First-principles data

DFT-LDA run on CLYC (Cs2LiYCl6), -1.6% uniaxial deformation along [001] finished: calculated E_g^dir = 4.654 eV [observed: unstrained Cs2LiYCl6 (Fm-3m): band gap 7.5 eV (estimate from optical spectroscopy)]
PET-OMat-S (machine-learned potential) run on PtCoNiSi6 (Imm2) finished: volume = 14.0 Å3/atom
GGA-PBE run on rhombohedral Ca2 Mg1 O6 Zn3 (R3) (remark: doubtful) finished: harmonic mean of the directional hole effective masses = 0.912 m₀
PBE0@PBE run on orthorhombic Al1 As1 In1 P1 (Pmm2) finished: calculated E_g^dir = 2.238 eV
GFN1-xTB (tight binding) run on tetragonal Ge1 Si7 (P-4m2) finished: G_VRH = 44.68 GPa, VRH-averaged elastic modulus E = 113.7 GPa, stiffness matrix element C11 = 149.8 GPa, stiffness matrix element C12 = 38.65 GPa, stiffness matrix element C13 = 61.43 GPa
r²SCAN run on cubic In1 Te1 (Pm-3m) finished: volume = 28.8 Å3/atom [observed: In1 Te1 (Fm-3m): volume 29.22 Å³/atom (diffraction)]
GGA-PBE run on monoclinic O3 Pb2 (P21/c), +1.2% uniaxial deformation along [100] finished: harmonic mean of the directional hole effective masses = 2.773 m₀, energy relative to the unstrained structure = 0.795 meV atom⁻¹, longitudinal stress in uniaxial tension (+) or compression (−) = 1.266 GPa
GGA-PBE run on orthorhombic Ge1 Nb3 Sn1 V3 (Pmm2), [010] axis strained by -2.4%, remaining dimensions unchanged finished: calculated band gap = 0.00 eV
GFN1-xTB (tight binding) run on In4BP4As (Imm2) (remark: without LO-TO splitting) finished: top zone-centre optical mode = 561 cm-1
GFN1-xTB (tight binding) run on trigonal Mo1 S3 Se1 W1 (P3m1), ε_biax = -0.75% in the (0001) plane (remark: doubtful: it relaxed to a cell whose proportions differ from the given one's by over 8%) finished: volume = 17.5 Å3/atom
PBE+D3(BJ) run on monoclinic S5 Se3 Zr4 (Pm) finished: volume = 22.9 Å3/atom
r²SCAN run on CsCl-type RhAl, external pressure of 3 GPa finished: volume = 13.0 Å3/atom
SevenNet-0 (machine-learned potential) run on SnSi5Ge6 (Pmm2), +0.75% uniaxial strain along [010] finished: volume = 23.0 Å3/atom
GGA-PBEsol run on 3R-LiTiS2 (R-3m) finished: bulk modulus B = 72 GPa
PBE+D3(BJ) run on trigonal Pt1 S2 Se2 Sn1 (P3m1) finished: enthalpy of formation = -0.41 eV per atom
DFT-LDA run on orthorhombic Al1 Ge1 In1 La2 Si1 (Imm2), +0.75% uniaxial deformation along [100] finished: N(E) within ~0.2 eV of E_F = 0.231 states/eV per atom
HSE run on cubic perovskite BaZrO3 finished: calculated band gap = 4.71 eV [observed: band gap 5.3 eV (cubic perovskite)]
PBE+D3(BJ) run on trigonal Mo2 Se3 Te1 (P3m1), (0001) biaxial strain, ε_∥ = +2.4%, ε_⊥ = 0 finished: harmonic mean of the directional hole effective masses = 0.963 m₀, energy relative to the unstrained structure = 14.40 meV atom⁻¹, average in-plane stress (σ_xx + σ_yy)/2 (tensile > 0) = 4.556 GPa
SevenNet-l3i5 (machine-learned potential) run on orthorhombic Se2 Te1 Zn3 (Imm2) finished: volume = 25.5 Å3/atom
revPBE run on orthorhombic Mo1 Ta1 (Cmmm) finished: calculated band gap = 0.00 eV
r²SCAN run on Nb4AlC3 MAX phase, ε_biax = -2.25% in the (11-20) plane finished: unit-cell edge length a = 3.101 Å, lattice parameter c = 23.71 Å, crystal density = 7.181 g/cc, mean nearest-neighbour distance = 2.242 Å, minimum first-shell coordination distance d_min of Nb = 2.130 Å, longest Nb–X distance (X = first-shell neighbor) = 2.245 Å [observed: unstrained Nb4AlC3 (413 MAX phase, P63/mmc): density 7 g/cm³; unstrained Nb4AlC3 (P63/mmc): a = 3.13, c = 24.12 Å]
GGA-PBE run on cubic C1 Cu3 Hg1 (Pm-3m), ε_biax = +2.4% in the (001) plane finished: crystal density = 10.10 g/cc, mean nearest-neighbour distance = 2.177 Å, minimum first-shell coordination distance d_min of Cu = 1.968 Å, longest Cu–X distance (X = first-shell neighbor) = 2.052 Å, out-of-plane strain ε_⊥ for the (001) orientation = -1.835 %
GGA-PBE run on HfWO4 (P21), +1.5% biaxial strain in the (001) plane finished: volume = 11.3 Å3/atom
WC run on rhombohedral Ag4 In7 Sb1 (R3m) finished: calculated band gap = 0.00 eV
r²SCAN run on cubic Cl3 Na1 Tl1 (Fm-3m) finished: harmonic mean of the directional hole effective masses = 0.595 m₀
B3LYP run on orthorhombic Al1 As3 Ga2 (Imm2), +2% uniaxial deformation along [010] finished: calculated band gap = 1.87 eV
GGA-PBEsol run on NiO (P63mc), on the lattice of ZnO finished: mean nearest-neighbour distance = 1.973 Å, average Ni-site bond length (4 nearest neighbors) = 1.975 Å
GGA-PBE run on tetragonal O6 Pb2 Sn1 Ti1 (I4mm), external pressure of 1.5 GPa finished: unit-cell edge length a = 5.490 Å, lattice parameter c = 9.598 Å, crystal density = 7.772 g/cc, mean nearest-neighbour distance = 2.037 Å, minimum first-shell coordination distance d_min of O = 1.743 Å, longest O–X distance (X = first-shell neighbor) = 2.063 Å
PET-MAD-S 1.6+D3(BJ) (machine-learned potential) run on BiSbSeTe2 (R3m) finished: volume = 31.7 Å3/atom
GGA-PBE run on orthorhombic Au2 Br3 Cs1 (Cmcm) finished: conduction-band effective mass = 0.43 m₀
rSCAN run on rhombohedral Al1 Cu1 (R-3m), +2.4% uniaxial deformation along [0001] finished: calculated band gap = 0.00 eV [observed: unstrained Al1 Cu1 (body-centered orthorhombic): band gap 0 eV (metallic, no gap)]
GGA-PBE run on NaLiSb2F12 (R-3m), -0.8% biaxial strain in the (10-10) plane finished: volume = 17.2 Å3/atom